Ta2Ni3S8 (Pbam): theory against experiment

Volume
- calculated, r²SCAN+rVV10: 18.17 Å³/atom
- calculated, DFT-r2SCAN: 18.91 Å³/atom
- expt.: 18.10 Å³/atom (diffraction)